compound	space group	system	method	remark	result	lab value
rhombohedral AlF₃	-	neutral fluorine vacancy, 32-site supercell, μ_F at the F-rich limit	GGA-PBEsol	-	E_form 6.78 eV	-
TiSnSe4	P2/m	sheet, 2 layers	PBE+D3(BJ)	-	cleaving energy 0.43 J/m2	-
MnP-type NiSi (001)	Pnma	8.4 Å thin film	vdW-DF-C09	-	workfunction 4.39 eV	NiSi (Pnma): work function = 4.82 eV
SiGe2S6	C2	-	PET-OMAD-S+D3(BJ) (machine-learned potential)	-	Voigt–Reuss–Hill shear modulus 23.06 GPa; Young's modulus E in the Hill approximation 57.05 GPa; highest Gamma-point phonon wavenumber of the calculated cell 526.9 cm^-1; excess enthalpy over a mechanical mixture of P3221 SiS₂ and P3221 GeS₂ -1.022 meV atom⁻¹; isotropic Poisson ratio (VRH) 0.237; isotropic aggregate VP 4.538 km s⁻¹	-
Na3AsS4	P-421c	(001) surface, 7.2 Å film	PET-OMat-S+D3(BJ) (machine-learned potential)	-	specific surface energy 0.45 J/m2	-
rhombohedral FeBiO₃	-	neutral iron vacancy, supercell size: 30 atoms, reference: pure elements	GGA-PBEsol	doubtful	E_form 2.56 eV	-
AgO	P42/mmc	B substituting for O, under -0.8% of biaxial strain in the (001) plane, 12.5% B	PBE+D3(BJ)	doubtful: the average over energy may be far from the value at the Fermi level itself, and can even change the other way	electronic DOS in a window of about ±0.4 eV centered on the Fermi energy 0.420 states/eV per atom	-
MnLiAs	P4/nmm	neutral lithium-on-arsenic antisite defect, 24-atom supercell	r²SCAN	doubtful	electronic DOS in a window of about ±0.4 eV centered on the Fermi energy 0.172 states/eV per atom	-
InGaSbAs	P3m1	(11-20) surface, 4.4 Å film	HSE	-	IP 5.62 eV	-
PdCo	Pmmm	-	GGA-PBEsol	-	total magnetic moment per atom 1.05 μB per atom	PdCo (Fm-3m): saturation moment per atom = 1.16 μB (extrapolated to 0 K and infinite field, magnetic induction)
AlIn₅Pt₃	P3m1	neutral indium vacancy (site 2 of 5), supercell size: 36 atoms, reference: pure elements	PET-MAD-S 1.6 (machine-learned potential)	-	E_form 1.69 eV	-
Zr₂HfN₃	P-3m1	-	GGA-PBE	-	electronic DOS in a window of about ±0.4 eV centered on the Fermi energy 0.296 states/eV per atom	-
PdPtSi₂ (010)	P2₁/m	7.1 Å thin film	GGA-PBEsol	-	nearest-neighbor distance averaged over all atoms 2.379 angstrom; slab thickness between the outermost nuclei 5.290 angstrom; closest atom–atom distance 2.339 angstrom	-
WSiC₂	P3m1	indium dopant on a tungsten site (site 1 of 2), 1 out of 8	GGA-PBEsol	-	electronic DOS in a window of about ±0.4 eV centered on the Fermi energy 0.301 states/eV per atom	-
wurtzite GaP (10-10)	P6₃mc	13.5 Å thin film	HSE06@PBE	-	calculated minimum vertical band gap 2.277 eV	GaP (P63mc): band gap = 2.19 eV (nanostructure, film, 10 K, photoluminescence excitation)
AlInSc₂N₄	P2/m	strontium dopant on a scandium site (site 1 of 2), 1 in every 8, with -0.5% equibiaxial strain parallel to (001) in the ordered crystal's frame	HSE	doubtful	total spin magnetic moment of the cell 0.499 μ_B; largest single-site spin moment (m_max) 0.061 μ_B	-
AlBeB (110)	F-43m	3.5 Å thin film	PBE+D3(BJ)	doubtful	electronic DOS in a window of about ±0.2 eV centered on the Fermi energy 0.185 states/eV per atom	-
ordered Ga₀.₂Al₀.₈P	Cm	neutral gallium-on-aluminum antisite defect (site 3 of 4), 30-atom supercell	PBE0	-	calculated max. energy gap near EF 3.010 eV; calculated HOMO-LUMO energy gap ΔEHL 3.010 eV	-
zircon-type LuPO4	I41/amd	(110) surface, 7.2 Å film	GGA-PBEsol	-	specific surface energy 1.01 J/m2	-
BN	P-6m2	sheet, 1 layer	GGA-PBEsol	-	mh* (harmonic average over directions) 0.633 m0	-
Zr₂Si	I4/mcm	arsenic dopant on a silicon site, 1 out of 8	GGA-PBEsol	-	electronic DOS in a window of about ±0.4 eV centered on the Fermi energy 0.533 states/eV per atom	-
β-Si₃N₄ (0001)	-	7.3 Å thin film	LAK	-	IP 6.02 eV	-
ordered In₀.₅Ga₀.₅S	R3m	two-dimensional crystal, 2 layers thick	PBEsol+D3	-	calculated energy gap 1.53 eV	-
BiSbSeTe2	Pm	sheet, 2 layers	PBE+D3(BJ)	doubtful	IP 5.41 eV	-
fcc Sc	-	substitutional tantalum impurity, 1 out of 27	GGA-PBE	doubtful: it includes the strain energy of another functional's geometry	substitution energy 0.42 eV	-
SnPtS2Se2	P3m1	Bi substituting for Se (site 1 of 2), 1 in 8	rSCAN	-	calculated HOMO-LUMO energy gap ΔEHL 0.000 eV	-
fluorite-type CoSi₂	-	-	AM05	-	electronic DOS in a window of about ±0.4 eV centered on the Fermi energy 0.352 states/eV per atom	-
Si₅C (100)	Imm2	5.3 Å thin film	SCAN	-	workfunction 5.24 eV	-
GeHf₄SnN₈	Pm	-	HSE	doubtful: it includes the strain energy of another functional's geometry	excess enthalpy over a mechanical mixture of Pm GeSn₅N₈ and Pm GeHf₅N₈ 3.200 meV atom⁻¹	-
In₄Au	Ccce	-	MACE-MPA-0 (machine-learned potential)	-	lowest ω_opt(Γ) (< 0 if imaginary) 32.29 cm^-1	-
wurtzite AlN	P63mc	(10-10) surface, 21.4 Å film	LDA	-	IP 5.89 eV	AlN (P63mc): ionisation energy = 9.5 eV (air-exposed epitaxial film, unchanged after sputter and anneal, synchrotron ARUPS)
TeSe₅	C2	-	r²SCAN+D3(BJ)	-	E_f 0.00 eV atom⁻¹	-